Calculated properties

PET-OMat-S (machine-learned potential) run on Ru2SrGeAs (space group No. 107), +3% biaxial strain in the (001) plane (remark: without LO-TO splitting) finished: highest-frequency Γ mode without LO–TO splitting = 244 cm^-1
HSE06 run on Sr2LaFe2RuO9 (space group P-3m1) finished: cell volume per atom = 12.1 Å³/atom
LAK run on In5PAs3Sb (space group No. 44) (remark: doubtful: it includes the strain energy of another functional's geometry) finished: E_f = -0.39 eV atom⁻¹
PBEsol run on Sc4In3N7 (scandium indium nitride) (space group No. 160) finished: ΘD (elastic) = 642.9 K
PBEsol run on GaCuC4N4 (space group No. 215), +1.5% uniaxial strain along [111], other dimensions held finished: εs = 3.4
PBEsol+D3 run on SrAl2Bi2 (space group P63/mmc) finished: E_f = -0.28 eV atom⁻¹
PET-MAD-S 1.6 (machine-learned potential) run on TiMoAlN (space group P-6m2) (remark: without LO-TO splitting) finished: highest-frequency Γ mode without LO–TO splitting = 597 cm^-1
r2SCAN run on Mg2V2O7 (magnesium pyrovanadate) (space group No. 2), -3% biaxial strain in the (010) plane, other dimensions held finished: εs = 10.6 [expt.: unstrained Mg2V2O7 (P-1): static permittivity 10.5 (polycrystal, microwave dielectric measurement)]
r2SCAN run on Ti4Si3Ge (space group No. 8) finished: density of states within about 0.4 eV of the Fermi energy = 0.449 states/eV per atom, maximum zone-centre phonon frequency ω_max of the modelled cell = 445.8 cm^-1, TiSi–TiGe mixing energy (Cmcm endmembers as reference) = 8.321 meV atom⁻¹
PBEsol run on CdHgZn2Se4 (cadmium mercury zinc selenide) (space group No. 156) finished: E_f = -0.50 eV atom⁻¹
PBEsol+DMFT run on TiSi2C3 (space group No. 186), +1% uniaxial strain along [0001] finished: max. long-lived d moment (PM state) = 0.000 μ_B, max. d-shell μ_inst = 1.463 μ_B
PBEsol run on Pd-Sn compound Pd5Sn (space group No. 155) finished: E_f = -0.36 eV atom⁻¹
SevenNet-l3i5 (machine-learned potential) run on Ti2SiC (space group No. 123), +1% uniaxial strain along [100] (remark: without LO-TO splitting) finished: highest-frequency Γ mode without LO–TO splitting = 527 cm^-1
SevenNet-l3i5+D3(BJ) (machine-learned potential) run on Cd2La4SrBaO10 (space group No. 97) finished: E_f = -2.74 eV atom⁻¹
r2SCAN run on Rh-Pd-Ga compound Rh3PdGa2 (space group No. 164) finished: wavenumber of the lowest-lying optical phonon at the Brillouin zone centre (negative if imaginary) = 109.4 cm^-1
PBEsol run on Ca-Zn-Ga compound Ca3Zn2Ga (space group No. 123), +0.5% biaxial strain in the (100) plane finished: wavenumber of the lowest-lying optical phonon at the Brillouin zone centre (negative if imaginary) = 84.69 cm^-1
PET-MAD-S 1.6 (machine-learned potential) run on Cd2GeTe4 (space group No. 82) finished: elastic tensor component C44 = 18.51 GPa, ν (Hill average) = 0.278, aggregate compressional wave velocity VP = 2.891 km/s, S-wave velocity of the polycrystalline material = 1.603 km/s, ΘD (elastic) = 164.9 K
PBEsol run on rock-salt indium(II) selenide, +2.25% biaxial strain in the (001) plane (remark: doubtful: the k-mesh, or the interpolation on it, may be too coarse) finished: total energy per atom referenced to zero strain = 6.530 meV atom⁻¹, average of the two in-plane principal stresses (tension taken as positive) = 1.582 GPa
PBEsol run on Ba2CuO2F2 (space group I4/mmm), +5.4% shear strain between [110] and [001] finished: density of states within about 0.2 eV of the Fermi energy = 0.105 states/eV per atom, total energy per atom referenced to zero strain = 3.619 meV atom⁻¹, shear stress = 1.385 GPa
LDA run on Cs2MgBrClI2 (space group Immm) finished: E_f = -1.90 eV atom⁻¹
PBEsol run on BaPt4Mg (space group F-43m) (remark: without LO-TO splitting) finished: highest-frequency Γ mode without LO–TO splitting = 212 cm^-1
r2SCAN run on Cs4BaSr3Bi4 (space group I-42m), -0.8% biaxial strain in the (001) plane finished: wavenumber of the lowest-lying optical phonon at the Brillouin zone centre (negative if imaginary) = 26.36 cm^-1
GW (G₀W₀@PBE) run on Ba2H3Br (space group No. 164), +4.5% shear strain between [11-20] and [1-100] finished: calculated energy gap = 3.62 eV
PET-OMAD-S (machine-learned potential) run on SnSi5 (space group I-4m2) (remark: without LO-TO splitting) finished: highest-frequency Γ mode without LO–TO splitting = 472 cm^-1